First-principles data

crystal, symmetry, system, theory, remark, result, expt.
Cs2CuInBr6, I4/mmm, -, AM05, doubtful: it includes the strain energy of another functional's geometry, formation energy per atom -1.1 eV/atom, -
Sc3LaN, Pm-3m, -, WC, -, lowest zone-center optical phonon frequency (negative if imaginary) 119.5 1/cm, -
Na2AgF4, Cmmm, -, SevenNet-0 (machine-learned potential), without LO-TO splitting, maximum zone-center phonon frequency (no LO-TO splitting) 391 1/cm, -
ordered GaP0.2As0.8, R3m, "ε_biax = +2% in the (0001) plane, all other strains zero", DFT (PBE), -, energy difference ΔE with respect to the unstrained lattice 8.414 meV atom⁻¹; direction-averaged in-plane stress σ_ip (positive for tension) 2.923 GPa, -
Nb2CN, P-3m1, "P-3m1 configuration, 25% heteroatomic pairs", DFT (r2SCAN), -, density of states N(E) averaged over approximately E_F ± 0.4 eV 0.386 states/eV per atom, -
Ba2LiOsO6, Fm-3m, (111) plane strained biaxially by +1.5%, PW91, doubtful: the smearing may have much effect on the result, near-E_F spin polarization 12.03 %; max. atomic spin moment m_s 0.090 μB, -
PdCuIn, P3m1, -, SevenNet-l3i5 (machine-learned potential), -, atomic volume 16 Å³/atom, -
InAl2Sb3, P3m1, +1.5% uniaxial strain parallel to [1-100], PBE0, -, calculated lowest direct bandgap 1.646 eV, -
SrTiGeO5, P21/c, -, DFT (PBEsol), -, atomic volume 13 Å³/atom, volume = 12.75 Å³/atom (diffraction)
NbTiS4, -, "2D slab, cell parameters taken from NbWS4", DFT (PBE), -, lowest zone-center optical phonon frequency (negative if imaginary) 90.73 1/cm, -
LiSrZrNbO6, F-43m, -, PBE0@PBE, -, calculated lowest direct bandgap 5.015 eV, -
Al3B5As8, Cm, -, DFT-LDA, -, formation energy per atom 0.1 eV/atom, -
SrSn3O4, Cm, -, HSE03, -, calculated E_gap 1.1 eV, -
Ba2TiSnO6, P4/mmm, "ε_biax = -1.5% in the (001) plane, all other strains zero", DFT (PBEsol), -, mean nearest-neighbour distance 2.147 Å; shortest Sn–neighbor distance in the first coordination shell 2.003 Å; longest Sn–neighbour distance in the first coordination sphere 2.101 Å, -
MnRhB2P2, Pm, -, DFT (PBE), -, magnetic moment per atom 0.3 μ_B/atom, -
In2BAlN4, I-4, +1% biaxial strain in the (001) plane, hybrid DFT (HSE06), -, calculated lowest direct bandgap 2.531 eV, -
ordered Mg0.75Zn0.25O, Cmmm, -, SevenNet-l3i5 (machine-learned potential), -, atomic volume 10 Å³/atom, -
LiAg2Ge, Fm-3m, -, DFT-LDA, -, atomic volume 15 Å³/atom, volume = 15.82 Å³/atom (diffraction)
W2Re2SSe7, Pm, +3.6% uniaxial strain parallel to [100], r²SCAN+D3(BJ), -, density of states N(E) averaged over approximately E_F ± 0.4 eV 0.368 states/eV per atom; energy difference ΔE with respect to the unstrained lattice 10.62 meV atom⁻¹; stress along the uniaxial loading direction (positive for tension) 4.678 GPa, -
TaWS4, P-6m2, -, optB88-vdW, -, density of states N(E) averaged over approximately E_F ± 0.2 eV 0.402 states/eV per atom, -
Ag5CuSn2, Pmm2, -, DFT (PBE), -, a 4.816 Å; lattice parameter b 5.949 Å; length of lattice vector c 5.214 Å; theoretical density 9.341 g/cm³; mean nearest-neighbour distance 2.925 Å, -
Ga3PO7, R3m, -, MACE-MPA-0 (machine-learned potential), without LO-TO splitting, maximum zone-center phonon frequency (no LO-TO splitting) 1067 1/cm, -
Li2ScTaCo4, R-3m, -, DFT (PBEsol), -, density of states N(E) averaged over approximately E_F ± 0.2 eV 0.773 states/eV per atom, -
YAsSe2Te, -, 2D slab, DFT (PBE), doubtful, conduction band minimum below the vacuum level 5.6 eV, -
SiO2, P6222, -, DFT (PBE), -, atomic volume 14 Å³/atom, volume = 13.23 Å³/atom (diffraction)
Sn4Pb9Si3, P3m1, -, PET-MAD-S 1.6 (machine-learned potential), -, bulk modulus B_0 38 GPa, -
YGe2TaO8, I-4m2, -, PBE0@PBE, -, calculated E_gap 6.2 eV, -
In2MnF4, I4/mmm, -, CHGNet 0.3.0 (machine-learned potential), -, isotropic shear modulus μ (Hill approximation) 9.03 GPa; Young's modulus (Voigt–Reuss–Hill average) 25.01 GPa; C11 63.48 GPa; C12 0.90 GPa; C13 39.73 GPa; C33 88.07 GPa, -
SbAlPAs, Pmm2, -, PET-OMAD-S (machine-learned potential), -, bulk modulus B_0 52 GPa, -
NbZrC2, P3m1, -, DFT-LDA, doubtful: it includes the strain energy of another functional's geometry, formation energy per atom -0.2 eV/atom, -
ZrO2, P42/nmc, -2.4% uniaxial strain parallel to [001], DFT (PBEsol), -, a 3.597 Å; length of lattice vector c 5.052 Å; theoretical density 6.261 g/cm³; mean nearest-neighbour distance 2.088 Å; shortest Zr–neighbor distance in the first coordination shell 2.088 Å; longest Zr–neighbour distance in the first coordination sphere 2.088 Å, "unstrained ZrO2 (tetragonal, P42/nmc): a = 5.11 Å (face-centred fluorite-type cell), density = 6.1 g/cm³"
Fe2BiAsO6, R3, -, DFT (PBEsol), -, atomic volume 12 Å³/atom, -